Q: What does Stillinger-Weber (force field) give for ZnCd₃Te₂Se₂ (Cmm2, #35)?
A: The shear modulus (VRH average) is 25.10 GPa, the polycrystalline Young's modulus (Hill) is 64.79 GPa, the maximum phonon frequency at Γ (simulation cell) is 286.2 1/cm and the formation energy referenced to the P4̄3m phases of ZnCd₃Te₄ and ZnCd₃Se₄ is 14.93 meV/atom.

Q: What does PBEsol give for a freestanding sheet of MoS₂?
A: The ionization potential is 5.93 eV.

Task: estimate the PBE result for WMo4 (C2/m).
Answer: DOS near EF (about ±0.2 eV) 0.608 states/eV per atom

Q: What does LDA give for a (101̄0) slab of Pb₃SeTe₂ (P3̄m1, #164) (3.9 Å film)?
A: The WF is 4.31 eV.

Q: What does SevenNet-l3i5 (machine-learned potential) give for NiCo₂Si₆ (P3̄m1, #164)?
A: The V/N is 12.9 Å^3/atom.

Q: What does r2SCAN give for the (11-20) surface of ThPb (R-3m) (3.5 Å film)?
A: The surface formation energy is 0.93 J/m^2.

Q: What does PET-OMat-S (machine-learned potential) give for WMoN₂ (P3m1, #156)?
A: The shear modulus (VRH average) is 205.5 GPa, the polycrystalline Young's modulus (Hill) is 519.6 GPa, the elastic stiffness c11 is 617.2 GPa, the elastic stiffness c12 is 251.4 GPa, the elastic stiffness c13 is 209.7 GPa and the elastic stiffness c33 is 735.7 GPa.

Task: estimate the PET-MAD-S 1.6 (machine-learned potential) result for a (112̄0) slab of AgAl₃ (P6̄m2, #187) (4.3 Å film).
Answer: surface formation energy 1.05 J/m^2

Task: estimate the PBE result for a film, in (010) orientation, of TaMo (about 9 Å thick ({110} on the underlying cubic axes), with Ti for the outermost Ta).
Answer: WF 4.43 eV

Task: estimate the SevenNet-l3i5 (machine-learned potential) result for neutral interstitial oxygen in B1 NaBr (32-atom cell, Na-rich).
Answer: ΔEf 0.94 eV

Q: What does SevenNet-0+D3(BJ) (machine-learned potential) give for NaLaOSe (R3m, #160)?
A: The V/N is 21.2 Å^3/atom.

Task: estimate the r2SCAN result for substitutional tin on the titanium site (next to 3 S and 3 Se) in Ti₃SeS₂ (Cm, #8) (1 in 18).
Answer: DOS near EF (about ±0.4 eV) 0.328 states/eV per atom

Task: estimate the MACE-MPA-0 (machine-learned potential) result for a (110) slab of rock-salt LiH (4.2 Å film).
Answer: surface formation energy 0.91 J/m^2

As measured, Pb2SnSe3 (alloy, Fm-3m) has a band gap of 0.1 eV (film, doped, 2 K, infrared Landau-level magneto-spectroscopy).
Q: What does HSE06 give for a (112̄0) slab of Pb₂SnSe₃ (P3̄m1, #164) (4.3 Å film)?
A: The theoretical VBM–CBM gap is 1.82 eV.

Task: estimate the PBE result for AlGaP₂ (P4̄m2, #115).
Answer: unit-cell parameter a 3.896 Å and length of lattice vector c 5.504 Å

As measured, CuO (C2/c) has a formation enthalpy of -157 kJ/mol (298 K).
Q: What does vdW-DF-cx give for CuO (P4₂/mmc, #131) (remark: doubtful: it includes the strain energy of another functional's geometry)?
A: The E_f is -0.69 eV per atom.

As measured, BaS (cubic, Fm-3m) has an ionisation energy of 4.9 eV (298 K, photoelectric threshold).
Q: What does HSE06 give for a (110) slab of NaCl-type BaS (13.7 Å film)?
A: The ionization potential is 4.45 eV.

Task: estimate the PBE result for neutral interstitial hydrogen in SiGe (P1, #1) (32-atom cell, Si-rich) (remark: doubtful: it includes the strain energy of another functional's geometry).
Answer: ΔEf 1.52 eV

Q: What does PBE give for Cd substituting for Ag in BaAg2SnSe4 (I222) (25% Cd) (remark: doubtful)?
A: The average bond length at the dopant site (2 nearest neighbors) is 2.643 Å.

Task: estimate the LDA result for a (100) slab of TaNbTe₈ (P422, #89) (19.4 Å film).
Answer: WF 4.87 eV

Task: estimate the PBE+D3(BJ) result for a freestanding sheet of TiSn₂S₄Se₂ (C2/m, #12) (1 layer).
Answer: WF 5.74 eV

Q: What does PBE give for a (0001) slab of corundum V₂O₃ (4.7 Å film)?
A: The DOS near EF (about ±0.2 eV) is 0.621 states/eV per atom, the spin polarization near EF is 96.72 % and the largest on-site spin moment is 2.164 μB.

Task: estimate the PET-OMAD-S (machine-learned potential) result for MoSi₃C₄ (P3m1, #156).
Answer: E_f 0.02 eV per atom

Task: estimate the PBEsol result for Ti₂Pt₂GeSi (R3m, #160).
Answer: lowest zone-center optical phonon frequency (negative if imaginary) 89.83 1/cm

Q: What does PBEsol give for a neutral H interstitial in YSc2Ga2N5 (R-3m) (30-atom cell, from the pure elements)?
A: The ΔEf is 0.87 eV.

Task: estimate the GFN1-xTB (tight binding) result for a neutral niobium vacancy in NbWSe₄ (P6̄m2, #187) (24-atom cell).
Answer: DOS near EF (about ±0.4 eV) 0.579 states/eV per atom

Q: What does HSE06@PBE give for a freestanding sheet of WSSe (R3m, #160) (2 layers) (remark: doubtful)?
A: The conduction band minimum below the vacuum level is 2.97 eV.

Q: What does r²SCAN+rVV10 give for a film, in (001) orientation, of PbS (about 12 Å thick, with Cd for the outermost Pb)?
A: The conduction band minimum below the vacuum level is 4.56 eV.

Q: What does PBE give for Sb substituting for Se (next to 6 Pb) in Pb3CdSe2Te2 (R3m) (12.5% Sb) (remark: doubtful: the moment doesn't fit the electron count, so bands are partly filled on this k-mesh)?
A: The theoretical maximum gap around the Fermi energy is 0.402 eV and the theoretical E_LUMO − E_HOMO is 0.000 eV.

Task: estimate the r2SCAN result for a neutral nitrogen vacancy (site 1 of 2) in Ti₅CN₄ (C2/m, #12) (30-atom cell).
Answer: average outward relaxation of the first-neighbor shell around the defect 0.086 Å and maximum host-atom displacement 0.104 Å

Q: What does r2SCAN give for Sn substituting for Bi (3-fold site) in α-Bi2Pd (C2/m) (4.17% Sn)?
A: The unit-cell parameter a is 12.82 Å, the lattice parameter b is 4.302 Å, the length of lattice vector c is 5.708 Å, the average bond length at the dopant site (3 nearest neighbors) is 2.813 Å and the volume change per atom is -0.607 %.

Q: What does HSE06 give for a freestanding sheet of InTe?
A: The theoretical VBM–CBM gap is 1.83 eV.